DFT results

When BrCl2K (R-3m, no. 166) is calculated with DFT (PBEsol) (remark: without LO-TO splitting), the highest zone-center phonon is 277 cm-1.
When CGe2Si5 (Pmm2, no. 25) is calculated with GFN1-xTB (tight binding), the volume is 19 Å³/atom.
When AsCaCdH (P6_3mc, no. 186) (+0.5% uniaxial strain along [11-20]) is calculated with r²SCAN+D3(BJ), the static dielectric constant is 15.
When FrPtO2 (Cmcm) is calculated with DFT (PBEsol), the density of states within about 0.4 eV of the Fermi level is 0.548 states/eV per atom.
When InGa2AlAs4 (I-42m) is calculated with DFT (r2SCAN), the density is 5.000 g/cm³, the mean distance to the nearest neighbour is 2.478 Å, the lattice constant a is 5.777 Å, the lattice constant c is 11.56 Å and the mean distance from the As site to its 4 nearest neighbours is 2.504 Å.
We ran PBEsol+SOC on GeNbTi (Pmm2, no. 25) and found that its density of states within about 0.2 eV of the Fermi level is 0.567 states/eV per atom.
When CoIn2O8Rh (P-1, no. 2) is calculated with MACE-MPA-0 (machine-learned potential), the transverse speed of sound in a polycrystal is 2.962 km/s and the elastic Debye temperature is 434.3 K.
When InGa3P2Sb2 (P3m1) (on the lattice of InAl3P2Sb2) is calculated with rMGGAC, the calculated band gap is 0.4 eV.
We ran SevenNet-0 (machine-learned potential) on scheelite-type barium molybdate(VI) (+2.4% uniaxial strain along [100]) and found that its volume is 18 Å³/atom. In experiments on unstrained BaMoO4 (I41/a), the volume is 16.67 Å³/atom (298 K, diffraction).
When Al2CuPt (Cm, no. 8) is calculated with optB86b-vdW (remark: doubtful: it includes the strain energy of another functional's geometry), the formation energy is -0.6 eV/atom.
When Al2NiS4 (C2/m, no. 12) is calculated with hybrid DFT (HSE06), the largest spin moment on one atom is 1.570 μB.
We ran DFT (r2SCAN) on Hf2AlGe2 (C2/m) and found that its volume is 18 Å³/atom.
When MoNiSn (P6_3/mmc, no. 194) (on the lattice of NbNiSn) is calculated with r²SCAN-L, the magnetic moment is 0.4 μB/atom.
When LaNb2O8Y (I-4, no. 82) is calculated with DFT (PBEsol), the static dielectric constant is 20.
We ran DFT (PBEsol) on Sc4C2SbP (P-6m2) and found that its bulk modulus is 111 GPa.
We ran DFT (PBEsol) on AlMn2Si (I4mm, no. 107) and found that its bulk modulus is 182 GPa.
We ran rev-vdW-DF2 on alpha-molybdenum(III) chloride and found that its largest spin moment on one atom is 1.757 μB.
When BiGaSe4 (Cmmm, no. 65) is calculated with PBEsol+D3(BJ), the density of states within about 0.2 eV of the Fermi level is 0.732 states/eV per atom.
When AlBiLaO6Ru (R3, no. 146) (at 6 GPa) is calculated with SevenNet-0 (machine-learned potential) (remark: without LO-TO splitting), the highest zone-center phonon is 703 cm-1.
We ran r²SCAN+D3(BJ)-ATM on NaGeCl3 (R3c) and found that its static dielectric constant is 5.
We ran DFT (PBEsol) on Sc2CdGa3 (P3m1) and found that its bulk modulus is 85 GPa.
When N4SiSnZn2 (I-4, no. 82) (-2% biaxial strain in the (001) plane) is calculated with DFT (PBEsol), the energy relative to the unstrained cell is 6.571 meV/atom and the mean in-plane stress, positive in tension is -4.602 GPa.
We ran DFT (r2SCAN) on AlLuNb2O8 (Cm, no. 8) and found that its lowest optical phonon at the zone centre (negative if imaginary) is 86.33 cm⁻¹.
When ZrTi3Au4Al4 (C2/m) is calculated with PET-OMat-S (machine-learned potential) (remark: doubtful: the cell and its end members may not have kept one structure), the energy of mixing from TiAuAl and ZrAuAl in the P63/mmc structure is 6.470 meV/atom.
We ran DFT (r2SCAN) on Ge2HfNb2Y (P4mm, no. 99) and found that its resistivity at 300 K is 40 μΩ cm.
When InNiPdSc (F-43m, no. 216) is calculated with optPBE-vdW, the lowest optical phonon at the zone centre (negative if imaginary) is 98.66 cm⁻¹.
When CSiTi2 (P6_3/mmc, no. 194) (+1.5% biaxial strain in the (0001) plane) is calculated with HISS (remark: doubtful), the density of states within about 0.2 eV of the Fermi level is 0.275 states/eV per atom.
When BeHgS2 (Cm, no. 8) is calculated with r²SCAN+rVV10, the calculated band gap is 1.5 eV.
We ran DFT (PBEsol) on Sb3Se2 (R-3m) (-3.6% biaxial strain in the (0001) plane) and found that its density of states within about 0.2 eV of the Fermi level is 0.499 states/eV per atom and its mean in-plane stress, positive in tension is -2.199 GPa.
When IrIn2 (Fm-3m) is calculated with DFT (PBEsol), the formation energy is -0.2 eV/atom.
We ran PET-OMat-S (machine-learned potential) on In4AsP3 (Pm-3m) (+2% uniaxial strain along [110], other dimensions held) and found that its lowest optical phonon at the zone centre (negative if imaginary) is 22.77 cm⁻¹.
When Au2Sr (Fd-3m, no. 227) is calculated with optB86b-vdW, the density of states within about 0.2 eV of the Fermi level is 0.673 states/eV per atom.